SiC (P3m1, #156) by PBE -> theoretical lowest direct band-gap energy E_dir 2.853 eV; vs expt.: SiC (3C, F-43m): smallest direct gap = 6.0 eV (298 K)
NaAuSe (P63/mmc) by PET-MAD-S 1.6 (machine-learned potential) (remark: doubtful: the cell is unstable against strain in DFT) -> second-order elastic constant C44 7.30 GPa, Poisson's ratio (Hill) 0.366, longitudinal sound velocity v_l (polycrystalline) 2.816 km s⁻¹, v_t (polycrystal) 1.295 km s⁻¹, Θ_D (elastic) 152.7 K
RuSrO2S (P4/mmm, #123) by PBE (remark: doubtful) -> maximum spin magnetic moment on a single atom 0.358 μB
AlNaTe2 (I4/mcm, #140), uniaxially strained by +4.5% along [100] by HSEsol -> theoretical band gap 1.99 eV
Gd3LaS6 (P3m1, #156) by MACE-MPA-0 (machine-learned potential) -> ΔH_f -2.03 eV/atom
SnZrSSe3 (P3m1, #156) by r2SCAN+rVV10 -> electron effective mass 0.43 m0
B2 RhAl by PBEsol -> second-order elastic constant C44 120.3 GPa, Poisson's ratio (Hill) 0.297, longitudinal sound velocity v_l (polycrystalline) 6.497 km s⁻¹, v_t (polycrystal) 3.490 km s⁻¹, Θ_D (elastic) 491.8 K
ScH2Cl (P6/mmm, #191) by PBE -> density 2.508 g/cm^3, mean distance to the closest neighbouring atom 2.164 Å, unit-cell parameter a 3.567 Å, unit-cell parameter c 4.951 Å, mean bond length between the Sc site and its 6 nearest neighbours 2.060 Å
V4ZrC3 (P6_3/mmc, #194), at a pressure of 5 GPa by r²SCAN -> theoretical band gap 0.00 eV
InCuAu (F-43m, #216), lattice fixed to that of AuAgIn by PBEsol -> DOS near E_F (about ±0.2 eV) 0.428 states/eV per atom, free-carrier plasma energy averaged over all directions 7.664 eV, mean ρ_0 × λ over crystal directions 9.215 10⁻¹⁶ Ω m²
GeSi7 (C2/m), -1.5% biaxial strain in the (010) plane by r²SCAN -> V/N 19.9 Å³ per atom
TaHf (P4/mmm, #123) by SCAN -> DOS near E_F (about ±0.2 eV) 1.249 states/eV per atom
ordered Hf0.5Zr0.5Mo2N3 (C2/m, #12) by PET-OMat-S (machine-learned potential) (remark: without LO-TO splitting) -> highest optical phonon frequency at Γ 644 cm⁻¹
MnCuO2 (P-1, #2) by HSE06 -> maximum spin magnetic moment on a single atom 3.748 μB; vs expt.: ordered moment = 3.05 μB (triclinic, magnetically ordered, powder, for Mn, earlier neutron diffraction)
FeMoB2 (Pmc2_1, #26), +2% (100) biaxial strain, out-of-plane dimension fixed by SevenNet-l3i5 (machine-learned potential) -> energy relative to the unstrained structure 13.98 meV/atom, avg. in-plane stress (+ = tension) 11.46 GPa
ZrW2 (Fd-3m), -3.6% biaxial strain in the (001) plane by PBE -> density 14.07 g/cm^3, mean distance to the closest neighbouring atom 2.767 Å, shortest W nearest-neighbour distance 2.609 Å, longest W–neighbour distance in the first coordination sphere 2.713 Å, relative change in the (001) interplanar spacing 3.900 %; vs expt.: unstrained ZrW2 (Cu2Mg type, Fd-3m): density = 14.31 g/cm³
YInN2 (P4/mmm), -2% uniaxial strain along [110] by PBE -> theoretical band gap 0.00 eV
Ba2ZrTiO6 (Fm-3m), +1% biaxial strain in the (001) plane by LDA -> electron effective mass 0.56 m0
ScBiO3 (Pm-3m) by PBEsol -> density 7.673 g/cm^3, mean distance to the closest neighbouring atom 2.181 Å, unit-cell parameter a 4.028 Å, mean bond length between the Bi site and its 12 nearest neighbours 2.848 Å
CoFeRuSi (F-43m, #216) by LDA -> theoretical band gap 0.00 eV
rocksalt ZrN by PBEsol -> DOS near E_F (about ±0.2 eV) 0.328 states/eV per atom, average band velocity magnitude at E_F 10.30 10⁵ m/s
B2NP (R3m, #160) by PBE -> V/N 8.9 Å³ per atom
CsS2 (I4/mmm, #139) by PET-OMAD-S (machine-learned potential) -> V/N 33.4 Å³ per atom
fluorite-type SnO2 by LDA -> ΔH_f -1.85 eV/atom; vs expt.: SnO2 (rutile, P42/mnm): formation enthalpy = -138.8 kcal/mol
AlIn5N6 (Cm, #8), at a pressure of 10 GPa by HSE06@PBE -> theoretical band gap 1.35 eV
MnNi (Amm2), +1% uniaxial strain along [010] by PET-OMat-S (machine-learned potential) -> energy relative to the unstrained structure 0.551 meV/atom, longitudinal stress in uniaxial tension (+) or compression (−) 1.525 GPa
ZrOS (F-43m), on the lattice of CeOS by r²SCAN -> theoretical lowest direct band-gap energy E_dir 1.669 eV
InLiTe2 (Fd-3m, #227) by MACE-MPA-0 (machine-learned potential) -> G_VRH 17.12 GPa, polycrystalline Young's modulus (Hill) 43.26 GPa, highest Γ-point phonon frequency of the simulation cell 178.9 cm⁻¹, energy relative to the ordered R-3m structure -3.118 meV/atom, Poisson's ratio (Hill) 0.264, longitudinal sound velocity v_l (polycrystalline) 3.063 km s⁻¹
TaCrTe4 (Cmmm, #65) by SevenNet-l3i5 (machine-learned potential) -> wavenumber of the lowest-lying optical phonon at the Brillouin zone centre (negative if imaginary) -34.96 cm⁻¹
cubic BAs by GW (G₀W₀@PBE) -> theoretical lowest direct band-gap energy E_dir 4.078 eV; vs expt.: smallest direct gap = 4.12 eV (zinc blende, 300 K, spectroscopic ellipsometry)
MgS (P63mc) by PBE -> static dielectric constant κ 6.7; vs expt.: MgS (rock salt, Fm-3m): static permittivity = 11
NaBa3BiO6 (R-3c), +2% uniaxial strain along [1-100] by PBE -> theoretical band gap 2.06 eV